In the lab, unstrained AuBr (P42/ncm) shows a volume of 28.02 Å³/atom (diffraction). AuBr in P4₂/ncm, #138 ([100] axis strained uniaxially by -1.5%) was studied in vdW-DF-cx, where its mean atomic volume equals 27.5 Å^3/atom.